{"compound": "CsAlS2 (cesium aluminum sulfide)", "space_group": "Ama2, no. 40", "method": "DFT (r2SCAN)", "conduction-band effective mass [m₀]": 0.41}
{"compound": "intermetallic Y2Ir2In", "space_group": "Immm, no. 71", "system": "(100)-plane biaxial strain: -1.5%", "method": "optB88-vdW", "average DOS within approximately ±0.2 eV of the Fermi level [states/eV per atom]": 0.684}
{"compound": "Hg3STe2", "space_group": "C2, no. 5", "method": "hybrid DFT (HSE06)", "maximum zone-centre phonon frequency ω_max of the modelled cell [cm^-1]": 334.0}
{"compound": "SnSbSe3", "space_group": "R-3, no. 148", "method": "rVV10", "remark": "without LO-TO splitting", "highest-frequency Γ mode without LO–TO splitting [cm^-1]": 214}
{"compound": "KNa2ZnH5 (potassium sodium zinc hydride)", "space_group": "Immm, no. 71", "system": "(001)-plane biaxial strain: -1.5%", "method": "DFT (r2SCAN)", "length of lattice vector a [Å]": 3.596, "lattice constant b [Å]": 5.693, "unit cell dimension c [Å]": 11.06, "crystal density [g/cc]": 2.281, "mean nearest-neighbour distance [Å]": 2.066, "d_min(K–first shell) [Å]": 2.749}
{"compound": "hcp Mg", "system": "[11-20] axis strained by -3.6%, remaining dimensions unchanged", "method": "WC", "average DOS within approximately ±0.2 eV of the Fermi level [states/eV per atom]": 0.395, "average electron speed at the Fermi level [10⁵ m/s]": 9.291, "unscreened plasma energy averaged over polarisation directions [eV]": 7.758, "product of resistivity and electron mean free path, averaged over directions [10⁻¹⁶ Ω m²]": 9.565, "uniaxial normal stress (compression negative) [GPa]": -2.820}
{"compound": "intermetallic Ti3W2Al", "space_group": "P4/mmm, no. 123", "method": "BEEF-vdW", "mean atomic volume [Å3/atom]": 16.2}
{"compound": "intermetallic Cs3RbAg2Bi2", "space_group": "Pm, no. 6", "method": "PET-OMat-S+D3(BJ) (machine-learned potential)", "modulus of rigidity (Hill average) [GPa]": 6.12, "VRH-averaged elastic modulus E [GPa]": 15.78, "Hill-averaged Poisson ratio": 0.290, "aggregate compressional wave velocity V_P [km s⁻¹]": 1.935, "transverse wave speed c_T in a polycrystalline solid [km s⁻¹]": 1.052, "Debye temperature from elastic wave velocities [K]": 100.5}
{"compound": "K2SnTaO6 (potassium tin tantalum oxide)", "space_group": "Fm-3m, no. 225", "method": "hybrid DFT (HSE06)", "remark": "without LO-TO splitting", "highest-frequency Γ mode without LO–TO splitting [cm^-1]": 863}
{"compound": "TaNb2SiC4", "space_group": "P3m1", "method": "DFT (r2SCAN)", "formation energy from the elements [eV/atom]": -0.05}
{"compound": "GaAlAs2 (gallium aluminum arsenide)", "space_group": "P2/m, no. 10", "method": "DFT-LDA", "remark": "doubtful: the gap is so narrow that the bands may be crossed or inverted", "calculated E_g^dir [eV]": 0.153}
{"compound": "intermetallic Ti2WAl5", "space_group": "Pmm2, no. 25", "method": "hybrid DFT (HSE06)", "mean atomic volume [Å3/atom]": 15.5}
{"compound": "Fr2Li3I2Br3", "space_group": "C2/m, no. 12", "method": "SOGGA", "formation energy from the elements [eV/atom]": -1.59}
{"compound": "La3H3I2ClBr3", "space_group": "Cm", "method": "HSE06+D3(BJ)", "conduction-band effective mass [m₀]": 0.71}
{"compound": "Au2HgSnSSe3", "space_group": "Cm", "method": "hybrid DFT (HSE06)", "remark": "doubtful: the k-points may have missed a band edge, or a crossing of bands", "calculated electronic band gap [eV]": 0.29}
{"compound": "Ba3In2O6 (barium indium oxide)", "space_group": "I4/mmm, no. 139", "method": "DFT (r2SCAN)", "mean atomic volume [Å3/atom]": 17.4, "measured": "volume 17.33 Å³/atom (diffraction)"}
{"compound": "Mn4Pt3Ni", "space_group": "P4/mmm", "method": "DFT (PBEsol)", "formation energy from the elements [eV/atom]": -0.16}
{"compound": "CaZnRuSi2", "space_group": "I-4m2", "method": "rSCAN", "remark": "doubtful: it includes the strain energy of another functional's geometry", "formation energy from the elements [eV/atom]": -0.48}
{"compound": "Ba2P (barium phosphide)", "space_group": "Fm-3m, no. 225", "method": "r2SCAN+D3(BJ)", "mean atomic volume [Å3/atom]": 37.1}
{"compound": "Mg2Cd3Se2Te3", "space_group": "Imm2", "method": "DFT (PBEsol)", "K_0 [GPa]": 43}
{"compound": "intermetallic HfAu2Cu", "space_group": "P4/mmm, no. 123", "system": "cell parameters taken from TaAu2Cu", "method": "DFT (r2SCAN)", "lowest Γ-point phonon frequency excluding acoustic modes (imaginary reported as negative) [cm^-1]": 83.89}
{"compound": "intermetallic ZrZn5", "space_group": "Cmmm, no. 65", "method": "PET-MAD-S 1.6 (machine-learned potential)", "lowest Γ-point phonon frequency excluding acoustic modes (imaginary reported as negative) [cm^-1]": 81.85}
{"compound": "SiC", "space_group": "Imm2", "system": "+0.8% biaxial strain in the (100) plane", "method": "GFN1-xTB (tight binding)", "calculated electronic band gap [eV]": 1.27, "measured": "unstrained SiC (6H, P63mc): band gap 3.02 eV"}
{"compound": "CuMnAs", "space_group": "P4/nmm", "method": "HSE12", "remark": "not the ground state; doubtful: it relaxed to a cell whose proportions differ from the given one's by over 8%", "average DOS within approximately ±0.2 eV of the Fermi level [states/eV per atom]": 0.105, "spin polarisation in the vicinity of the Fermi level [%]": 13.78, "maximum local spin moment [Bohr magnetons]": 4.608, "measured": "CuMnAs (tetragonal Cu2Sb type, P4/nmm): ordered moment 3.6 μB (film, for Mn, 300 K, neutron diffraction)"}